compound  symmetry  system  functional  remark  result  lab value
AgInTe2  Amm2  -  r2SCAN  -  DOS within ~0.4 eV of E_F 0.169 states/eV per atom; energy relative to the ordered I-42d structure 67.66 meV atom⁻¹  -
orthorhombic-I HfO2  Pbca  +2% uniaxial strain along [100]  PBEsol  -  atomic volume 11 Å^3/atom  unstrained HfO2 (Pbca): volume = 11.04 Å³/atom (diffraction)
Cu3AuMg6  Amm2  -  r2SCAN  -  calculated bandgap 0.0 eV  -
TaCrIr6  P4/mmm  -  r2SCAN  -  calculated bandgap 0.0 eV  -
ScFeC2  Amm2  -  HSE06  -  magnetic moment per atom 0.4 Bohr magnetons per atom  -
Co2Ni3  C2/m  -  PBEsol  -  magnetic moment per atom 1.0 Bohr magnetons per atom  -
gamma-TiAl  -  +1% uniaxial strain along [001], other dimensions held  TPSS  -  calculated bandgap 0.0 eV  unstrained TiAl (phase not stated): band gap = 0 eV (metallic, no gap)
MoCo3Si4  R3  +0.5% biaxial strain in the (0001) plane  PET-OMat-S (machine-learned potential)  -  atomic volume 12 Å^3/atom  -
NaLiCa2Br6  R3  -  PET-OMat-S (machine-learned potential)  -  formation energy -2.0 eV atom⁻¹  -
Cu2SnGeS6  R3  -  HSE06+D3(BJ)  -  calculated bandgap 0.0 eV  -
Fe2GaC  P-6m2  -3% biaxial strain in the (10-10) plane  SOGGA  -  magnetic moment per atom 0.0 Bohr magnetons per atom  -
Hf2SnS4Se2  P3m1  -  OFR2  -  hole effective mass (harmonic mean over directions) 0.332 m_0  -
LaFBr2  R3m  -  HSE06+D3  -  effective mass of electrons 0.96 m_0  -
SrYMg4Pt2  Amm2  +1% uniaxial strain along [100]  HSE06  -  DOS within ~0.2 eV of E_F 0.447 states/eV per atom  -
C2CuN2Se2  C2/m  -  HSE06+D3(BJ)  doubtful  calculated bandgap 0.2 eV  -
Sc2In3AlN6  P3m1  -  HSE03  -  atomic volume 11 Å^3/atom  -